{"compound": "Ga2MgTe4(101) surface", "space_group": "I-42m, No. 121", "system": "21.4 Å film", "method": "optB86b-vdW", "remark": "doubtful: it includes the strain energy of another functional's geometry", "surface formation energy [J m⁻²]": 0.4}
{"compound": "Ir3Ni5", "space_group": "Cmmm", "method": "HSE12", "density of states within about 0.4 eV of the Fermi energy [states/eV per atom]": 0.654}
{"compound": "Cr3N", "space_group": "P6322", "method": "DFT-r2SCAN", "calculated band gap [eV]": 0.0}
{"compound": "Pd4Sc2YZn", "space_group": "R-3m, No. 166", "system": "point defect In_Zn, 1 in 4", "method": "GAM", "ΔE_sub [eV]": -0.4}
{"compound": "Al2In5Sb7", "space_group": "Cm, No. 8", "system": "point defect Ga_Al (site 1 of 2), 1 in 6", "method": "r2SCAN+D3(BJ)", "ΔE_sub [eV]": 0.1}
{"compound": "B2Nb3", "space_group": "P4/mbm, No. 127", "system": "point defect Pb_Nb (12-fold site), 16.7% Pb", "method": "r2SCAN+SOC", "density of states within about 0.4 eV of the Fermi energy [states/eV per atom]": 0.456}
{"compound": "Pd12Sr", "space_group": "Immm, No. 71", "method": "DFT-HSE06", "density of states within about 0.4 eV of the Fermi energy [states/eV per atom]": 0.903}
{"compound": "Rh3Sn4", "system": "(100) slab, about 12 Å thick, with Co for the outermost Rh", "method": "DFT-r2SCAN", "density of states within about 0.2 eV of the Fermi energy [states/eV per atom]": 0.555, "spin polarization around the Fermi energy [%]": -13.74, "maximum site-projected spin moment [μ_B]": 1.928}
{"compound": "La4Hf3O12", "space_group": "R-3", "method": "DFT-r2SCAN", "remark": "doubtful", "mh* (harmonic average over directions) [mₑ]": 1.222}
{"compound": "gamma-InSe", "space_group": "R3m", "system": "sheet, 3 layers", "measured": "InSe (layered, R3m): electron affinity = 4.45 eV (few layers)", "method": "SCAN+rVV10", "electron affinity [eV]": 4.6}
{"compound": "IrMnRhTa", "space_group": "I-4m2, No. 119", "system": "point defect Ir_Ta^{0}, 32-atom cell", "method": "DFT (LDA)", "density of states within about 0.4 eV of the Fermi energy [states/eV per atom]": 0.847, "spin polarization around the Fermi energy [%]": 10.71, "M_tot per cell [μ_B]": 0.381, "maximum site-projected spin moment [μ_B]": 2.737}
{"compound": "AgLaSeSrTe2", "space_group": "Cmcm, No. 63", "system": "point defect Cl_Se, 1 in 6", "method": "DFT-HSE06", "calculated largest energy gap near the Fermi level [eV]": 1.535, "calculated HOMO-LUMO energy gap ΔEHL [eV]": 0.000}
{"compound": "ordered Mg0.25Hg0.5Zn0.25Se", "space_group": "I-42m, No. 121", "method": "DFT-PBEsol", "mean atomic volume [Å3/atom]": 26}
{"compound": "Al2MoRh3(110) surface", "space_group": "P4/mmm, No. 123", "system": "6.1 Å film", "method": "MACE-MPA-0 (machine-learned potential)", "surface formation energy [J m⁻²]": 2.1}
{"compound": "NiSi2", "space_group": "Fm-3m", "system": "Ag substituting for Si, 1 in 16", "method": "GAM", "ΔE_sub [eV]": 1.9}
{"compound": "Sn4Zr5", "space_group": "P6_3/mcm, No. 193", "system": "point defect Ti_Zr (7-fold site), 1 in 20", "method": "DFT-r2SCAN", "density of states within about 0.4 eV of the Fermi energy [states/eV per atom]": 0.560}